Calculated properties

orthorhombic Mn3 P1 in Cmcm, orthorhombic, -0.8% [010] uniaxial strain by PBEsol -> mean atomic volume 11 A^3/atom [lab value: unstrained Mn3 P1 (I-4): volume 12.13 Å³/atom (diffraction)]
monoclinic Hf3 Se4 Te2 in C2/m, monoclinic by r2SCAN+D3(BJ) -> mean atomic volume 27 A^3/atom